Formula, Symmetry, System, Functional, Result, experiment
SnGe3Si6, Imm2, +3% biaxial strain in the (100) plane, DFT (LDA), lowest optical phonon frequency at Γ (imaginary shown as negative) 60.90 1/cm, -
ordered Mg0.25Cd0.25Zn0.5O, P-42m, -, DFT (r2SCAN), enthalpy of formation -1.79 eV atom⁻¹, -
1T-PdSe2, P-3m1, -, rVV10, volume per atom 21.1 Å³/atom, PdSe2 (Pbca): volume 21.20 Å³/atom (diffraction)
HfAuAg, I4mm, -, DFT (r2SCAN), lattice constant a 3.537 Å; c-axis lattice parameter 8.793 Å; theoretical density 14.60 g/cc; avg. NN distance rNN 2.878 Å, -